{"formula": "stannite HgCu2GeTe4", "xc": "DFT-r2SCAN", "E_form [eV/atom]": -0.15}
{"formula": "Au2BaS2", "sg": "I4_1/amd, no. 141", "xc": "DFT-HSE06", "calculated minimum direct band gap [eV]": 2.56, "bandgap calculated with spin–orbit coupling (SOC) [eV]": 2.45, "measured": "band gap = 2.49 eV"}
{"formula": "IrZr", "sg": "Cmcm, no. 63", "case": "(101) surface plane", "xc": "DFT-r2SCAN", "γ_surf [J/m^2]": 1.87}
{"formula": "Pd5CaGe2", "sg": "I4/mmm, no. 139", "case": "(001) surface plane", "xc": "RPBE", "adsorption energy of atomic hydrogen at the GGA-RPBE level [eV]": 0.07}
{"formula": "Ni7MoO16", "sg": "P-1", "xc": "r²SCAN+U+rVV10", "crystal density [g/cm^3]": 5.22, "decomposition energy (negative if stable) [meV per atom]": 258}
{"formula": "Ta7Nb8IrC16", "sg": "P-1", "case": "(132) surface", "xc": "DFT-r2SCAN", "γ_surf [J/m^2]": 1.56}
{"formula": "Y6TeO12", "sg": "R-3", "xc": "DFT-HSE06", "calculated minimum direct band gap [eV]": 4.91}
{"formula": "V8CuBi7O32", "sg": "P1, no. 1", "xc": "DFT-HSE06", "calculated band-gap energy [eV]": 0.87}